DFT results

Calculations on rhombohedral CsGeCl3 (R3m) with r²SCAN+rVV10 yield a density of 3.37 g/cm³, an energy above competing phases of -16 meV/atom and a cohesive energy of 3.35 eV/atom. Experiment gives CsGeCl3 (hexagonal) a density of 3.15 g/cm³ (298 K).

Calculations on orthorhombic AlFeO3 with r²SCAN+U yield a density of 4.39 g/cm³ and an energy above competing phases of 21 meV/atom.

With DFT-r2SCAN, we obtain for trigonal scandium fluoride (ScF3) (P-3m1, trigonal) a bulk modulus of 111 GPa. Experiment gives ScF3 (Pm-3m) a bulk modulus of 60 GPa (powder, high-pressure diffraction in silicone oil).

With r²SCAN+rVV10, we obtain for vacancy-ordered double perovskite rubidium hexabromoplatinate (anion: Br) an energy of hydrolysis to HBr of 0.95 eV per H₂O.

Calculations on rhombohedral cesium hexachloroniobate(V) (CsNbCl6) (R-3, rhombohedral) with r²SCAN+rVV10 yield a volume of 28.1 Å³/atom.

With DFT-r2SCAN, we obtain for orthorhombic Al2ThLa (Amm2, orthorhombic) a magnetic moment of 0.29 μB/atom.

With r²SCAN+U, we obtain for ZnMnO2 (Pna21) a formation energy of -1.83 eV/atom.

Calculations on triclinic Cu3K8O8 (P-1, triclinic) with DFT-r2SCAN yield a largest atomic moment of 0.52 μB, a magnetisation of 0.00 T and a lead of parallel spins over the best other order of -4 meV per magnetic atom.

Calculations on monoclinic LuPbCsF6 (Pc, monoclinic) with DFT-PBE yield a volume of 21.5 Å³/atom.

Calculations on orthorhombic TiScO3 (Pnma, orthorhombic) with DFT-r2SCAN yield a volume of 10.4 Å³/atom.

Calculations on tetragonal NiK2Br6 (P4/mnc, tetragonal) with DFT-HSE06 yield a calculated band gap of 0.92 eV.

With r²SCAN+rVV10, we obtain for orthorhombic Cu4Mn3As3 (Cmcm, orthorhombic) a volume of 14.4 Å³/atom.